GeSn3O8 in Pmmm
functional: rigid-ion Morse (force field)
mean atomic volume: 11.3 Å³/atom

Zn5S4Te in R3m
functional: GGA-PBEsol
mean atomic volume: 20.8 Å³/atom

In3AlO6 in R3, +1.5% biaxial strain in the (11-20) plane
functional: r²SCAN
electron effective mass: 0.23 m0

HgCd2Te3 in P3m1
functional: GGA-PBEsol
formation energy per atom: -0.30 eV atom⁻¹

TlI, two-dimensional structure, biaxial strain ε∥ = +1%
functional: r²SCAN
lowest optical phonon frequency at Γ (imaginary shown as negative): 20.25 cm-1

ZnTaN2 in P-6m2
functional: GGA-PBE
density: 10.46 g/cm^3
mean distance to the closest neighbouring atom: 2.196 Å
lattice parameter a: 3.012 Å
cell length c: 5.545 Å
average nearest-neighbor distance at the 6-coordinate Zn site: 2.283 Å

LaMnZn2 in P4/mmm, under uniaxial strain of -2% in the [100] direction
functional: GGA-PBE
magnetic moment: 0.80 Bohr magnetons per atom

Hg in P6/mmm
functional: PET-MAD-S 1.6 (machine-learned potential)
mean atomic volume: 27.2 Å³/atom
expt.: Hg (P21/c): volume 45.13 Å³/atom (diffraction)

MoOs2Al in Fm-3m
functional: GGA-PBE
electronic density of states near the Fermi level (within about 0.2 eV): 0.615 states/eV per atom
average vF: 3.545 10⁵ m/s
Hill-averaged shear modulus GH: 116.5 GPa
VRH Young's modulus: 307.2 GPa
elastic modulus C11: 399.4 GPa
elastic modulus C12: 223.8 GPa

PdCo3Si4 in R3
functional: GGA-PBE
density: 7.005 g/cm^3
mean distance to the closest neighbouring atom: 2.349 Å
lattice parameter a: 6.389 Å
cell length c: 7.957 Å
average nearest-neighbor distance at the 13-coordinate Pd site: 2.624 Å

Sr3V7B2 in P6_3/mmc
functional: GGA-PBE
maximum local spin moment: 2.530 Bohr magnetons

MgHgIn4S8 in F-43m, +4.5% equibiaxial strain in (110)
functional: GLLB-SC
electron effective mass: 0.11 m0

Tl9Sb2AsS9 in P3m1, +2% biaxial strain in the (11-20) plane
functional: HSE06@PBE
calculated bandgap energy: 2.18 eV

InAlO3 in R32, +1.6% (11-20) biaxial strain, out-of-plane dimension fixed
functional: GGA-PBEsol
E_strain: 6.881 meV atom⁻¹
average in-plane stress (tensile positive): 6.646 GPa

SnGeO4 in Pmn2_1, +1% equibiaxial strain in (010)
functional: GGA-PBE
reciprocal of the direction-averaged inverse hole effective mass: 1.626 m0
E_strain: 1.897 meV atom⁻¹
average in-plane stress (tensile positive): 2.833 GPa

ZrSi2N4 in I-42d
functional: GGA-PBE
density: 4.498 g/cm^3
mean distance to the closest neighbouring atom: 1.803 Å
lattice parameter a: 7.153 Å
cell length c: 5.870 Å
average nearest-neighbor distance at the 4-coordinate Zr site: 2.131 Å